Calculated properties

PBE+D3(BJ) run on W2S3Se (space group P3m1), Bi substituting for W (next to 6 S), 1 in 8 finished: substitutional energy = 5.8 eV
r²SCAN run on Al3As4Ga (space group No. 12), point defect Se_As (next to 3 Al and 3 Ga), -1.2% equibiaxial strain parallel to (11-20), Se doping level 25% finished: DOS near EF (about ±0.4 eV) = 0.148 states/eV per atom
r²SCAN run on BiSb3Se3Te3, free-standing 2D crystal (remark: doubtful: it includes the strain energy of another functional's geometry) finished: E_f = -0.2 eV atom⁻¹
GGA-PBE run on Pb2Rh(101) (space group No. 140), t_film = 11.2 Å finished: surface energy per unit area = 0.5 J/m²
r²SCAN run on In3GaN4 (space group Cm), (010) surface, 5.2 Å film finished: EA = 4.8 eV
r²SCAN run on Ti4NbN5 (space group C2/m), neutral Ti vacancy (site 1 of 2), 30-atom cell finished: DOS near EF (about ±0.4 eV) = 0.362 states/eV per atom
GGA-PBEsol run on HgO8SSeZn (space group No. 6), point defect F_O (site 2 of 6), substituted fraction x = 1/16 finished: computed widest gap in the density of states around EF = 1.598 eV, computed highest occupied to lowest unoccupied eigenvalue gap = 0.000 eV
GGA-PBEsol run on Mo2W3(100) (space group No. 12), t_film = 6.5 Å finished: DOS near EF (about ±0.2 eV) = 1.026 states/eV per atom
HSE run on WMo2S6 (space group Cm), sheet, 2 layers (remark: doubtful) finished: EA = 4.1 eV
revPBE run on GaInAsSb (space group R3m), (11-20) surface, 8.8 Å film (remark: doubtful: it includes the strain energy of another functional's geometry) finished: surface energy per unit area = 0.2 J/m²
GGA-PBE run on ZrMoN2 (space group P-6), neutral Mo vacancy (site 2 of 3), 36-atom cell, from the pure elements finished: formation energy E_f = 4.0 eV
GGA-PBE run on AlAs4GaIn2(010) (space group No. 8), t_film = 6.3 Å finished: computed band gap Eg = 0.5 eV
LDA run on GeO8Sn3 (space group No. 3), point defect Ti_Sn (site 2 of 3), substituted fraction x = 1/6 finished: computed widest gap in the density of states around EF = 2.101 eV, computed highest occupied to lowest unoccupied eigenvalue gap = 2.101 eV
revTPSS run on FeLiP (space group No. 129), point defect Mo_Fe, substituted fraction x = 1/8 finished: DOS near EF (about ±0.4 eV) = 0.459 states/eV per atom, spin polarisation near the Fermi level = -23.48 %, net spin magnetic moment per cell = 3.578 μ_B, highest spin moment of any atom = 0.914 μ_B
PBE0 run on AsGa2P (space group No. 156), point defect Sn_P, substituted fraction x = 1/9 (remark: doubtful) finished: net spin magnetic moment per cell = 1 μ_B
LDA run on C2NNbW2 (space group No. 156), neutral point defect C_i, calculated in a cell of 24 atoms (remark: doubtful: the result may have an error that comes from the set-up or the analysis) finished: largest displacement of a host atom = 1.607 angstrom
GGA-PBEsol run on NbSi4W(100) (space group No. 65), t_film = 6.8 Å finished: mean NN distance = 2.566 angstrom, vertical distance between the film's topmost and bottommost nuclei = 4.699 angstrom, shortest interatomic contact = 2.496 angstrom
GGA-PBEsol run on Zn6As3BrCl2 (space group P31m), (10-10) surface, 18.5 Å film finished: computed minimum direct band gap = 0.225 eV
PBE0@PBE run on SiO2 (space group I41/amd) finished: computed minimum direct band gap = 9.322 eV [experiment: SiO2 (P42/mnm): optical gap 8.75 eV (single crystal, 290 K, optical absorption threshold)]
GGA-PBE run on Cu3Au-type MnZn3, neutral point defect V_Mn, 32-site supercell, μ_Mn at the Mn-rich limit (remark: not the ground state) finished: formation energy E_f = 0.6 eV
GGA-PBEsol run on GeSiW, (001)-oriented slab, ~12 Å thick ({110} of the parent tetragonal lattice), outermost Ge replaced by Ta finished: work function = 4.3 eV
revPBE+D3(BJ) run on Ga3InSe2Te2 (space group No. 156), point defect Sn_Ga (next to 1 Ga and 3 Se), substituted fraction x = 1/12 (remark: doubtful: it includes the strain energy of another functional's geometry) finished: substitutional energy = 0.9 eV
GFN1-xTB (tight binding) run on CGe2Si5 (space group No. 6) finished: cell volume per atom = 19 Å^3/atom
GGA-PBE run on Al3Ga2Sb5(010) (space group No. 8), t_film = 4.4 Å finished: computed band gap Eg = 1.2 eV